DFT results

hybrid DFT (HSE06) run on diamond cubic silicon finished: calculated direct gap Eg,dir = 3.299 eV; vs measured: smallest direct gap = 3.5 eV (approximate value)
HSE06@PBE run on CaSrNF (R3m) finished: calculated direct gap Eg,dir = 2.973 eV
PBE+D3(BJ) run on wurtzite GaN (P63mc), at 3 GPa finished: calculated direct gap Eg,dir = 1.859 eV; vs measured: GaN (wurtzite, P63mc) at ambient pressure: band gap = 3.44 eV (300 K)
DFT (r2SCAN) run on NbTaSc2O8 (I-4), biaxial ε∥ = -3%, (001) plane finished: calculated direct gap Eg,dir = 4.394 eV
DFT (PBEsol) run on barium zirconate (I4/mcm), under uniaxial strain of -1.5% in the [001] direction, other dimensions fixed finished: calculated direct gap Eg,dir = 3.204 eV; vs measured: unstrained BaZrO3 (cubic perovskite, Pm-3m): smallest direct gap = 4.89 eV (UV-visible transmittance)
TPSS run on TaVO5 (Cmcm), at 6 GPa finished: calculated direct gap Eg,dir = 1.343 eV
PBE0 run on aluminum tantalate (P-4m2) finished: calculated direct gap Eg,dir = 5.315 eV
HSE06@PBE run on α-silicon nitride, biaxial ε∥ = -1.5%, (0001) plane finished: calculated direct gap Eg,dir = 6.453 eV; vs measured: unstrained Si3N4 (P31c): optical gap = 5.6 eV (powder, diffuse reflectance edge)
DFT (r2SCAN) run on Ge3HfTi2O9 (P4mm) finished: calculated direct gap Eg,dir = 2.732 eV
GW (G0W0 from PBE) run on InGa2P2As (P3m1), at 6 GPa finished: calculated direct gap Eg,dir = 1.038 eV
hybrid DFT (HSE06) run on InSc2N3 (P-3m1) finished: calculated direct gap Eg,dir = 3.360 eV
HSE06@PBE run on rock-salt strontium telluride, biaxial ε∥ = +1.5%, (001) plane finished: calculated direct gap Eg,dir = 3.256 eV; vs measured: unstrained SrTe (Fm-3m): smallest direct gap = 3.6 eV (optical spectroscopy)
DFT-LDA run on Mg2SSe (R3m) finished: calculated direct gap Eg,dir = 2.495 eV
AM05 run on ScLiAg2Cl6 (Fm-3m), under 1.5 GPa finished: calculated direct gap Eg,dir = 1.664 eV
hybrid DFT (HSE06) run on TiSc2CaO6 (Imm2) finished: calculated direct gap Eg,dir = 4.603 eV
DFT (r2SCAN) run on GeCSi2O8 (C2) finished: calculated direct gap Eg,dir = 5.530 eV
LAK run on InAgClBr (Amm2), ε_[100] = -1.5%, uniaxial finished: calculated direct gap Eg,dir = 2.233 eV
SCAN run on AlGa3In2N6 (Cm) finished: calculated direct gap Eg,dir = 1.262 eV
GLLB-SC run on BaPbPI (Pmm2), on the lattice of BaPbAsI finished: calculated direct gap Eg,dir = 1.705 eV
DFT (PBEsol) run on CdAl2GeO6 (R3) finished: calculated direct gap Eg,dir = 2.547 eV
PW91 run on Al2Ga2SbAs3 (Fmm2), shear strain of +5.4% between the [001] and [010] directions finished: calculated direct gap Eg,dir = 0.499 eV
r2SCAN+rVV10 run on Ge2SSe (Pm), +3% biaxial strain in the (001) plane finished: calculated direct gap Eg,dir = 1.433 eV; vs measured: unstrained Ge2SSe (alloy, Pnma): smallest direct gap = 1.38 eV (polarised absorption and photoreflectance)
PBE0 run on Al3PAs2 (I-4m2) finished: calculated direct gap Eg,dir = 3.237 eV
PBE0 run on Ca2NH (P-3m1), -3% uniaxial strain along [0001], other dimensions held finished: calculated direct gap Eg,dir = 3.373 eV
DFT (PBEsol) run on AlInO3 (R32), lattice fixed to that of InGaO3 finished: calculated direct gap Eg,dir = 2.315 eV
GW (G0W0 from PBE) run on ScBN2 (R3m), lattice fixed to that of InBN2 finished: calculated direct gap Eg,dir = 3.657 eV
DFT (r2SCAN) run on GaMgSe2I (P2/m) finished: calculated direct gap Eg,dir = 1.121 eV
HSEsol run on Ga3PAs2 (P3m1) finished: calculated direct gap Eg,dir = 1.662 eV
hybrid DFT (HSE06) run on AlBN2 (Imm2) finished: calculated direct gap Eg,dir = 3.998 eV
DFT (PBEsol) run on Ge5SiN8 (R-3m), -2.4% biaxial strain in the (0001) plane, other dimensions held finished: calculated direct gap Eg,dir = 2.195 eV
GW (G0W0 from LDA) run on SrGaSnH (P3m1) finished: calculated direct gap Eg,dir = 0.738 eV
DFT (PBE) run on HfTiO4 (Cm), +2% uniaxial strain along [010], other dimensions held finished: calculated direct gap Eg,dir = 3.122 eV